With PBEsol, we obtain for Zr2TiCN2 (space group P3m1, trigonal) (+2.4% [0001]/[1-100] shear strain) a mean density of states in a window of roughly ±0.2 eV centred on EF of 0.321 states/eV per atom, an energy difference ΔE with respect to the unstrained lattice of 3.992 meV atom⁻¹ and a shear stress τ of 4.644 GPa. With r2SCAN, we obtain for CrNi2Al (space group Fm-3m) (remark: doubtful: the cell is unstable against strain in DFT) a second-order elastic constant C11 of 147.0 GPa, a second-order elastic constant C12 of 166.5 GPa and a second-order elastic constant C44 of 136.0 GPa. Calculations on intermetallic Mo2Au (space group I4/mmm, tetragonal) with r2SCAN yield an average volume per atom of 16.1 Å³/atom. Calculations on Cu2HgGeSe2Te2 (space group Amm2, orthorhombic) (ε_[100] = +2.4%, uniaxial) with GAM yield an average volume per atom of 29.0 Å³/atom. With EAM (force field), we obtain for intermetallic Ni3Fe (space group P63/mmc, hexagonal) an average volume per atom of 10.4 Å³/atom. As measured, Ni3Fe (Pm-3m) has a volume of 11.14 Å³/atom (diffraction). Calculations on tin sulfide (SnS) (space group P63/mmc, hexagonal) with LDA yield a mean density of states in a window of roughly ±0.2 eV centred on EF of 0.204 states/eV per atom and an avg. Fermi velocity vF of 6.397 10⁵ m/s. Calculations on TiNbW2Ru4Co8 (space group I4mm, tetragonal) with r2SCAN yield a mean density of states in a window of roughly ±0.4 eV centred on EF of 0.862 states/eV per atom. With r2SCAN+D3(BJ), we obtain for P2S3O2 (space group C2/c, monoclinic) a mass per unit volume of 2.397 g/cc, an average nearest-neighbour interatomic distance of 1.753 Å, a lattice parameter a of 15.77 Å, a lattice constant b of 4.712 Å, a cell length c of 7.442 Å and a conventional unit cell angle β of 107.6 °. With BEEF-vdW, we obtain for intermetallic Nb16CuPt (space group Cmmm, orthorhombic) a mean density of states in a window of roughly ±0.4 eV centred on EF of 1.009 states/eV per atom. With LDA, we obtain for Nb2SiSTe (space group P3m1, trigonal) a mean density of states in a window of roughly ±0.2 eV centred on EF of 0.340 states/eV per atom. Calculations on intermetallic NiCuPt (space group Imma, orthorhombic) (pressurized to 4.5 GPa) with PET-OMat-S (machine-learned potential) yield an average volume per atom of 12.4 Å³/atom. With rMS-RPBEl, we obtain for ZrPd5Ga (space group P4/mmm) (+2% uniaxial strain along [001]) a mean density of states in a window of roughly ±0.2 eV centred on EF of 0.197 states/eV per atom. With r2SCAN+rVV10, we obtain for AgCrP2S6 (space group P2/c, monoclinic) (ε_[001] = +2.4%, uniaxial) (remark: not the ground state) a lattice parameter a of 6.771 Å, a lattice constant b of 10.48 Å, a cell length c of 6.056 Å, a mass per unit volume of 3.344 g/cc, an average nearest-neighbour interatomic distance of 2.125 Å and a shortest center-to-vertex distance in the Cr coordination polyhedron of 2.429 Å. In the lab, AgCrP2S6 (P2/c) shows a = 6.745, b = 10.632 Å (powder, X-ray diffraction, on the paper's own axes). With PBEsol, we obtain for intermetallic Ti2Ir (space group Fd-3m, cubic) a mean density of states in a window of roughly ±0.4 eV centred on EF of 1.251 states/eV per atom. With HSE06+D3(BJ), we obtain for PdNSe2F6 (space group Cmmm, orthorhombic) (remark: doubtful: it includes the strain energy of another functional's geometry) a ΔHf of -0.70 eV per atom. With MACE-MPA-0 (machine-learned potential), we obtain for strontium ruthenium bismuth oxide (Sr2RuBiO6) (space group Fm-3m, cubic) a ΔHf of -1.89 eV per atom. With HSE06, we obtain for zirconium titanium tin selenide (ZrTiSn2Se2) (space group P4mm, tetragonal) (pressurized to 4 GPa) a mean density of states in a window of roughly ±0.2 eV centred on EF of 0.211 states/eV per atom. Calculations on HgPb3S2SeTe (space group I4mm, tetragonal) with PBEsol yield a ΔHf of -0.36 eV per atom. Calculations on Ti2S3Te (space group P3m1, trigonal) (pressurized to 4 GPa) with TM yield a mean density of states in a window of roughly ±0.2 eV centred on EF of 0.338 states/eV per atom. With PBEsol+DMFT, we obtain for CrB-type NbB (ε_[100] = -2%, uniaxial) a largest screened d-shell local moment in the paramagnetic phase of 0.008 μB, a maximum short-time (τ = 0) d-shell moment of 1.681 μB and a quasiparticle mass enhancement 1/Z of 1.067. Calculations on Lu4ZrSn3O14 (space group R-3m) with MACE-MPA-0 (machine-learned potential) yield a second-order elastic constant C44 of 112.1 GPa, a Poisson's ratio (Voigt–Reuss–Hill average) of 0.277, a vL (polycrystal) of 6.349 km/s, a polycrystalline shear wave velocity of 3.526 km/s and a Debye temperature (elastic) of 501.6 K. With HSE06, we obtain for sodium tin telluride (Na2SnTe3) (space group Cmc21, orthorhombic) (constrained to the Ag2SnTe3 lattice) a theoretical energy band gap of 1.30 eV. With r2SCAN+D3(BJ), we obtain for C3H6Cl6Si3 (space group P-1, triclinic) (pressurized to 0.5 GPa) a directionally averaged hole effective mass (harmonic mean) of 2.732 m_0. With r2SCAN+D3(BJ), we obtain for C4H2N10O7 (space group Pc, monoclinic) (pressurized to 6 GPa) (remark: doubtful) an effective mass of electrons of 3.53 m_0. Calculations on In3BN2As2 (space group Pmm2, orthorhombic) with LDA (remark: doubtful: it includes the strain energy of another functional's geometry) yield a ΔHf of 0.15 eV per atom. With HSE06, we obtain for molybdenum titanium selenide (Mo2TiSe6) (space group P-31m, trigonal) (constrained to the Zr2TiSe6 lattice) a highest spin magnetic moment among all atomic sites of 2.081 μB. With LAK, we obtain for Cs2TeCl4Br2 (space group I4/mmm, tetragonal) a ΔHf of -1.53 eV per atom. Calculations on β-BeO (under biaxial strain of +3% in the (100) plane, other dimensions fixed) with DD-RSH-CAM yield a theoretical minimum direct band gap of 10.78 eV and a median optical excitation energy of 18.09 eV. Measurements on unstrained BeO (P63mc) find a band gap of 10.6 eV. With r2SCAN, we obtain for UBC (space group Cmcm) (+1.6% biaxial strain in the (001) plane) a maximum first-shell bond length around boron of 1.587 Å and a strain along the (001) plane normal of -1.300 %. Calculations on CaHfN2 (space group Imma) (C2/m order) with PBEsol yield a theoretical energy band gap of 0.00 eV. Calculations on Cu2CdSiS2Se2 (space group C2, monoclinic) (+1.5% [100]/[010] shear strain) with PBEsol+D3(BJ) yield a directionally averaged hole effective mass (harmonic mean) of 0.335 m_0. Calculations on indium carbide (In4C3) (space group R-3m, rhombohedral) (ε_[11-20] = +4.5%, uniaxial) with TM yield a mean density of states in a window of roughly ±0.2 eV centred on EF of 0.053 states/eV per atom.